Computed values

HSE06@PBE run on Mg2CdO3 (space group Immm), (010) surface, 4.4 Å film finished: theoretical smallest direct gap = 3.234 eV
r2SCAN+D3(BJ) run on Al3PAs2 (space group P3m1), (11-20) surface, 8.0 Å film finished: theoretical smallest direct gap = 1.725 eV
HSE06@PBE run on PtSnS2Se2 (space group P2/m) finished: theoretical smallest direct gap = 1.670 eV
LDA run on Mg2PBr (space group R3m), (11-20) surface, 16.9 Å film finished: theoretical smallest direct gap = 0.651 eV
HSE06 run on ordered Bi2S1.5Te1.5 (space group Cm), (010) surface, 8.4 Å film finished: theoretical smallest direct gap = 1.554 eV; vs experimental value: bulk Bi2S1.5Te1.5 (alloy, R-3m): band gap = 0.2 eV (ARPES at 10-80 K)
PBEsol run on AlIn2Sc3N6 (space group C2/m) finished: theoretical smallest direct gap = 1.314 eV
revPBE run on rock-salt ScN, (001) surface, 6.8 Å film finished: theoretical smallest direct gap = 0.209 eV; vs experimental value: bulk ScN (rock-salt, Fm-3m): smallest direct gap = 2.1 eV
PBEsol run on ordered Cd0.5Hg0.5S (space group R3m), (11-20) surface, 8.4 Å film finished: theoretical smallest direct gap = 1.051 eV
HSE06 run on orthorhombic V2O5 (space group Pmmn), (010) surface, 5.8 Å film finished: theoretical smallest direct gap = 3.214 eV; vs experimental value: bulk V2O5 (Pmmn): smallest direct gap = 2.3 eV (powder, diffuse reflectance)
PBE+D3(BJ) run on CaHBr (space group P4/nmm), atomically thin sheet, 3 layers finished: theoretical smallest direct gap = 4.028 eV
HSE06 run on MgCaTe2 (space group P3m1) finished: theoretical smallest direct gap = 3.143 eV
LDA run on GeBi2Te4 (space group R3m), atomically thin sheet, 1 layer finished: theoretical smallest direct gap = 0.611 eV; vs experimental value: bulk GeBi2Te4 (R-3m): band gap = 0.2 eV (0 K)